At the PBE+D3(BJ) level, Bi1 Sb3 Te6 in Pm (uniaxial [010] strain of -3%, laterally clamped) shows a mean nearest-neighbour distance of 3.014 angstrom, a minimum first-shell distance around Sb of 2.974 angstrom and a maximum first-shell Sb–neighbour separation r_max of 3.193 angstrom. At the GGA-PBE level, hafnium zirconium nitride (HfZrN2) in P-6m2 (+3.6% [0001] uniaxial strain) (remark: doubtful) shows a mean Fermi velocity ⟨vF⟩ of 5.457 10⁵ m/s. At the GGA-PBEsol level, Pb2ZrTiO6 in Pmm2 shows a maximum first-shell Pb–neighbour separation r_max of 2.902 angstrom. According to GGA-PBEsol, hafnium zirconium titanium oxide (Hf2ZrTiO8) in Pm ((010) plane strained biaxially by +4.5%) has a lattice parameter along the a axis of 5.563 angstrom, a unit-cell parameter b of 3.298 angstrom, a c-axis lattice parameter of 7.912 angstrom, a ρ of 7.376 g cm⁻³, a mean nearest-neighbour distance of 2.028 angstrom and a minimum first-shell distance around Ti of 1.913 angstrom. At the r²SCAN level, LaGa2 intermetallic in P6/mmm (in the YGa2 lattice) shows an average DOS within approximately ±0.2 eV of the Fermi level of 0.499 states/eV per atom and a mean Fermi velocity ⟨vF⟩ of 4.827 10⁵ m/s. According to GGA-PBEsol, hafnium zirconium titanium nitride (HfZrTi2N4) in Pmmm ((010) plane strained biaxially by -0.8%) has a volume of 10.5 A^3/atom. According to GGA-PBE, chromium oxide (Cr4O5) in Cmcm (remark: doubtful) has a highest spin moment of any atom of 2.989 μB. At the WC level, NaCl-type SnSb (+1% [001] uniaxial strain) shows an average DOS within approximately ±0.2 eV of the Fermi level of 0.474 states/eV per atom and a mean Fermi velocity ⟨vF⟩ of 13.12 10⁵ m/s. At the PET-OMat-S (machine-learned potential) level, Al5PAs2Sb2 in R3m shows an incompressibility of 60 GPa. At the r²SCAN level, cadmium zinc indium oxide (CdZnIn4O8) in F-43m (+1.5% [001] uniaxial strain) (remark: doubtful) shows a direction-averaged hole mass mh (harmonic mean) of 2.601 m_e. At the r²SCAN level, K3Sb in P63/mmc shows a theoretical Eg of 0.80 eV. When it is measured, the band gap is 1.1 eV (hexagonal, Na3As type, n-type). According to MACE-MPA-0 (machine-learned potential), Mn3Ni3SbP2 in P-6 has a ΔHf of -0.36 eV per atom. At the GGA-PBE level, scandium indium nitride (Sc3InN4) in Cmmm (+1% [001] uniaxial strain) shows a conduction-band effective mass of 0.31 m_e. At the WC level, NbAl intermetallic in I41/amd shows an average DOS within approximately ±0.2 eV of the Fermi level of 0.573 states/eV per atom and a mean Fermi velocity ⟨vF⟩ of 4.276 10⁵ m/s. At the GGA-PBEsol level, Ag2AuSn in Pm shows a mean bond length between the Au site and its 12 nearest neighbours of 2.958 angstrom. At the PBE+D3(BJ) level, Te-I (+2.25% shear deformation between [1-100] and [11-20]) shows a minimum optical phonon frequency ω_min at the Γ point (imaginary modes negative) of 79.36 cm-1. At the PET-OMAD-S+D3(BJ) (machine-learned potential) level, hafnium tungsten oxide (HfWO5) in I4mm (remark: without LO-TO splitting) shows a highest optical phonon frequency at Γ of 1031 cm-1. At the HSE06@PBE level, a 2D form of Bi1 Sb3 Se2 Te4 (uniaxial strain of +1% parallel to the shortest primitive vector) shows a theoretical minimum vertical band gap of 1.289 eV. At the GGA-PBE level, a 2D form of tungsten molybdenum oxide (WMoO6) (uniaxial ΔL/L0 = -2% along the in-plane direction orthogonal to a shortest lattice vector) (remark: doubtful) shows a VBM depth below vacuum of 8.62 eV. According to HSE, O6 Si2 Ti1 in C2 (in the Si2GeO6 lattice) has a theoretical Eg of 6.27 eV. At the GGA-PBEsol level, AgCu2Al3 intermetallic in P2/m shows an average DOS within approximately ±0.2 eV of the Fermi level of 0.315 states/eV per atom. At the GGA-PBE level, S4 Se1 Zn5 in Immm shows a ΔHf of -0.46 eV per atom. At the PBE+D3 level, As1 Cl1 Mg2 in R3m ((0001) plane strained biaxially by +1.5%) shows a volume of 25.8 A^3/atom. According to GGA-PBEsol, Sb in Pm-3m has a volume of 28.7 A^3/atom. In the lab, it shows a volume of 31.55 Å³/atom (diffraction).